Calculated properties

Q: What does GGA-PBE give for ScAlO3 (scandium orthoaluminate) (Cm) (remark: doubtful)?
A: The directional harmonic mean hole mass ⟨1/m_h*⟩⁻¹ is 2.654 mₑ.

Q: What does GGA-PBEsol give for a (110)-oriented CuAu-type NaBi surface (12.0 Å thick)?
A: The average nearest-neighbor distance is 3.329 Å, the film thickness measured between the outermost atomic centers is 10.24 Å and the shortest interatomic contact is 3.246 Å.

Task: estimate the DFT-LDA result for Ag2CuAl2 (Immm).
Answer: density of states within about 0.4 eV of the Fermi energy 0.310 states/eV per atom

Task: estimate the GGA-PBEsol result for a (110) film of CoSi2 (about 10 Å thick).
Answer: E_vac − E_F 4.78 eV

Q: What does PW91 give for a 2D sheet of HfSeTe (+2.4% in-plane biaxial strain)?
A: The theoretical E_LUMO − E_HOMO is 0.000 eV.

Task: estimate the PBEsol+D3(BJ) result for the (11-20) surface of Mg4AlSb (R-3m) (4.7 Å film).
Answer: conduction band minimum below the vacuum level 3.36 eV

Q: What does revPBE+D3 give for neutral interstitial copper (Cu_i) in K2MgZnF6 (Fm-3m) (30-atom cell, chemical potentials of the pure elements) (remark: doubtful: it includes the strain energy of another functional's geometry)?
A: The E_f is 6.00 eV.

Task: estimate the rVV10 result for neutral interstitial hydrogen (H_i) in graphite (carbon) (P6_3/mmc) (36-atom cell, chemical potentials of the pure elements).
Answer: E_f 1.51 eV

Task: estimate the r²SCAN result for HfTiMo2Si4 (Pm).
Answer: a-axis lattice constant 4.925 Å, b lattice parameter 3.895 Å and c lattice constant 6.211 Å

Q: What does r²SCAN give for ScSn3 (P6_3/mmc)?
A: The density of states within about 0.4 eV of the Fermi energy is 0.562 states/eV per atom.

Task: estimate the GGA-PBEsol result for Li2TaNbO6 (R-3).
Answer: elastic stiffness coefficient c13 104.8 GPa, elastic stiffness coefficient c33 285.3 GPa, elastic stiffness coefficient c44 111.3 GPa, Poisson's ratio (Voigt–Reuss–Hill average) 0.227, polycrystalline longitudinal elastic wave velocity v_l 6.833 km s⁻¹ and transverse elastic wave velocity in the polycrystal 4.062 km s⁻¹

Task: estimate the GGA-PBEsol result for a (101)-oriented KInTe2 surface (I4/mcm) (5.5 Å thick).
Answer: conduction band minimum below the vacuum level 2.66 eV

Task: estimate the GGA-PBEsol result for NaLiTa2O6 (Cmmm).
Answer: directional harmonic mean hole mass ⟨1/m_h*⟩⁻¹ 1.674 mₑ

Q: What does PBE+D3(BJ) give for a 2D sheet of LaTe3 (lanthanum tritelluride) (Cmcm) (1 ML)?
A: The average nearest-neighbor distance is 3.172 Å, the height difference Δz between the highest and lowest atoms is 9.455 Å and the a-axis lattice constant is 4.390 Å.

Q: What does r2SCAN+rVV10 give for nickel incorporated on the zinc sublattice (Ni_Zn) (site 2 of 2) in MgZn2O3 (Cmc2_1) (on 1 of 8 sublattice sites)?
A: The total spin moment m_s of the cell is 2 μ_B and the highest spin magnetic moment among all atomic sites is 1.613 μ_B.

Task: estimate the r²SCAN result for P substituting for N (next to 3 Mo and 3 Nb) in NbMo3C2N2 (P3m1) (under +1.2% of biaxial strain in the (0001) plane, 1 in 8).
Answer: density of states within about 0.4 eV of the Fermi energy 0.278 states/eV per atom

Q: What does GGA-PBEsol give for TaNbWCo9 (R3m)?
A: The V/N is 11.4 A^3/atom.

Q: What does GGA-PBEsol give for a (11-20)-oriented wurtzite aluminium nitride surface (4.7 Å thick)?
A: The theoretical energy gap is 2.07 eV.
Experiment gives bulk AlN (wurtzite, P63mc) a band gap of 6.2 eV (300 K, direct).

Task: estimate the DFT-LDA result for a (001)-oriented V3Si4As2 surface (C222) (19.3 Å thick) (remark: doubtful: it includes the strain energy of another functional's geometry).
Answer: surface formation energy 2.15 J/m²

Q: What does HSE06@PBE give for a (100)-oriented GaAlP2 surface (Pmn2_1) (5.8 Å thick)?
A: The conduction band minimum below the vacuum level is 4.30 eV.

Q: What does r²SCAN give for PbBiSbO3S3 (P1)?
A: The calculated density is 6.321 g/cm^3, the average nearest-neighbor distance is 2.235 Å, the average distance from Sb to its 3 nearest neighbors is 2.004 Å and the average distance from Bi to its 3 nearest neighbors is 2.215 Å.

Q: What does GGA-PBEsol give for Ta3SiGe5 (C2)?
A: The average distance from Si to its 14 nearest neighbors is 2.914 Å and the average distance from Ge to its 14 nearest neighbors is 2.921 Å.

Task: estimate the PW91 result for chlorine incorporated on the oxygen sublattice (Cl_O) (next to 3 Mg and 1 Zn) in MgZnO2 (R3m) (+3% biaxial strain in the (0001) plane (cubic {111}), 1 in 14 substituted).
Answer: theoretical widest DOS gap near the Fermi level E_F 1.454 eV and theoretical E_LUMO − E_HOMO 0.000 eV
Experimentally, MgZnO2 (alloy, P63mc) has a band gap of 4.5 eV (film).

Task: estimate the GGA-PBEsol result for a (100)-oriented Mg4CdS5 surface (I-4m2) (4.0 Å thick).
Answer: conduction band minimum below the vacuum level 3.36 eV